First-principles data

Crystal & Space group & Case & Functional & Remark & Result & experiment \\
\hline
CuGaTe2 & R3m & P substituting for Te (next to 1 Cu and 3 Ga), 25% P & DFT (PBEsol) & - & a 4.054 Å; c lattice constant 20.57 Å; mean dopant-site bond length (CN = 4) 2.381 Å; change in average atomic volume -9.316 % & - \\
Hf2InC MAX phase & P63/mmc & (10-10) surface, 11.5 Å film & DFT (PBE) & - & near-Fermi-level density of states (DOS, window half-width ≈ 0.2 eV) 0.537 states/eV per atom & - \\
rhombohedral ordered Ge$_{0.5}$Si$_{2.5}$N$_{4}$ & R$\bar{3}$m & neutral vacant silicon site (VSi) (6-fold site), 28 atoms per supercell & DFT-LDA & - & total magnetic moment per cell 0.011 μB; largest local spin magnetic moment μ$_{spin}$ 0.002 μB & - \\
h-MgO & P6$_{3}$/mmc & (11$\bar{2}$0) surface plane, 8.8 Å thick layer & HSE06@PBE & - & theoretical smallest valence-to-conduction band gap at the same k-point 4.551 eV & bulk MgO (Fm-3m): band gap = 7.8 eV (direct) \\
monoclinic Ta$_{2}$NbC$_{3}$ & C2/m & (100) surface plane, 13.3 Å thick layer & DFT (PBE) & - & near-Fermi-level density of states (DOS, window half-width ≈ 0.2 eV) 0.265 states/eV per atom & - \\
HfNbSe4 & P2/m & sheet, 2 layers & r²SCAN+rVV10 & - & WF 5.15 eV & - \\
VWGe2Si2 & Cmmm & (010) surface, 8.0 Å film & DFT (PBE) & - & near-Fermi-level density of states (DOS, window half-width ≈ 0.2 eV) 0.595 states/eV per atom & - \\
GeSb2Se4 & R-3m & (11-20) surface, 9.7 Å film & DFT (PBEsol) & - & WF 4.89 eV & - \\
tetragonal TaC & I4/mmm & boron at the carbon position (BC), (001)-oriented, in-plane biaxial strain of -2%, 1 of 16 sites doped & DFT-LDA & doubtful: the k-mesh, or the interpolation on it, may be too coarse & near-Fermi-level density of states (DOS, window half-width ≈ 0.4 eV) 0.314 states/eV per atom & - \\
hexagonal ZrSSe & P$\bar{6}$m2 & neutral vacant sulfur site (VS), 24-atom supercell, referenced to the pure elements & optB88-vdW & doubtful: it includes the strain energy of another functional's geometry & energy of formation 2.33 eV & - \\
Hf$_{3}$S$_{3}$Te$_{2}$Se & - & sheet & revTPSS & - & conduction band minimum below the vacuum level 4.79 eV & - \\
tetragonal NbP & I4$_{1}$md & - & DFT (r2SCAN) & doubtful: it includes the strain energy of another functional's geometry & ΔE$_{f}$ -1.11 eV atom⁻¹ & - \\
defect chalcopyrite ZnIn$_{2}$Se$_{4}$ & - & neutral interstitial oxygen (O$_{i}$), biaxial ε$_{∥}$ = -1% on (001), 35 atoms/cell & hybrid DFT (HSE06) & - & theoretical widest gap in the density of states around E$_{F}$ 1.880 eV; theoretical energy gap between occupied and unoccupied states 1.880 eV & undoped ZnIn2Se4 (I-4): band gap = 1.82 eV \\
rhombohedral MgCdSn$_{2}$O$_{6}$ & R3 & neutral vacant tin site (VSn) (site 2 of 2), 40 atoms per supercell & DFT (PBEsol) & - & avg. 1NN radial relaxation around the defect (+ outward, − inward) 0.249 Å; displacement d$_{max}$ of the most displaced host atom 0.421 Å & - \\
trigonal NbSnS$_{3}$Se & P3m1 & - & DFT-LDA & - & near-Fermi-level density of states (DOS, window half-width ≈ 0.4 eV) 0.385 states/eV per atom & - \\
trigonal TiCrSb$_{2}$ & P$\bar{3}$m1 & - & DFT (PBEsol) & - & volume per atom 20.3 Å³ per atom & - \\
monoclinic Ba$_{2}$LaSbO$_{6}$ & C2/m & (010) surface plane, 6.1 Å thick layer & MACE-MPA-0 (machine-learned potential) & - & surface energy 1.15 J/m2 & - \\
Ti2ZrCN2 & I4mm & neutral Ti vacancy (next to 4 C and 2 N), 30-atom cell, from the pure elements & DFT (PBEsol) & - & energy of formation 6.10 eV & - \\
MgZn5O6 & P3m1 & F substituting for O (site 2 of 6), 1 in 18 & DFT-LDA & doubtful: it includes the strain energy of another functional's geometry & ΔE$_{sub}$ 0.50 eV & - \\
Ga5Al3As8 & P3m1 & Si substituting for Ga (site 5 of 5), 1 in 15 & PET-OMAD-S (machine-learned potential) & - & ΔE$_{sub}$ 0.74 eV & - \\
zinc-blende GaAs & F-43m & (110) surface, 8.2 Å film & DFT (r2SCAN) & doubtful: it includes the strain energy of another functional's geometry & surface energy 0.71 J/m2 & surface energy = 0.86 J/m² (zinc-blende, (110) face) \\
monoclinic GaAl$_{2}$Sb$_{3}$ & Cm & - & DFT (PBEsol) & - & shortest nearest-neighbor distance 2.652 Å & - \\
low quartz (SiO$_{2}$) & - & (0001) surface plane, 9.1 Å thick layer & DFT (r2SCAN) & - & conduction band minimum below the vacuum level 4.39 eV & SiO2 (amorphous): electron affinity = 0.9 eV (298 K) \\
tetragonal FeCu$_{3}$ & P4/mmm & - & DFT (PBE) & without LO-TO splitting & highest Γ-point phonon frequency 253 1/cm & - \\
Co2AgCu4 & C2/m & (100) surface, 10.5 Å film & DFT (r2SCAN) & - & WF 4.56 eV & - \\
rhombohedral ordered In$_{0.5}$Ga$_{0.5}$S & R3m & sheet, 3-layer stack & DFT (PBEsol) & doubtful & conduction band minimum below the vacuum level 5.29 eV & - \\
theta-CuGa$_{2}$ & P4/mmm & (001) surface plane, 5.8 Å thick layer & DFT (PBEsol) & - & surface energy 1.02 J/m2 & - \\
AgCrTe2 & P-3m1 & (11-20) surface, 4.2 Å film & AM05 & - & near-Fermi-level density of states (DOS, window half-width ≈ 0.2 eV) 0.503 states/eV per atom; electron spin polarization in an energy window around E$_{F}$ 99.86 %; largest local spin magnetic moment μ$_{spin}$ 3.200 μB & - \\
TiTaC & - & (11-20) film, about 9 Å thick, with Al for the outermost Ta & DFT (r2SCAN) & - & WF 3.79 eV & - \\
trigonal TiSiO$_{4}$ & P321 & boron at the silicon position (BSi), on 1 of 6 sublattice sites & r²SCAN+rVV10 & - & total magnetic moment per cell 1 μB; largest local spin magnetic moment μ$_{spin}$ 0.251 μB & - \\
cubic ordered Ta$_{0.25}$Nb$_{0.75}$ & Fm$\bar{3}$m & (110) surface plane, 4.7 Å thick layer & DFT (r2SCAN) & doubtful: it includes the strain energy of another functional's geometry & surface energy 2.31 J/m2 & - \\
triclinic TiSiC$_{2}$ & P1 & - & DFT (r2SCAN) & - & theoretical widest gap in the density of states around E$_{F}$ 0.882 eV; theoretical energy gap between occupied and unoccupied states 0.882 eV & - \\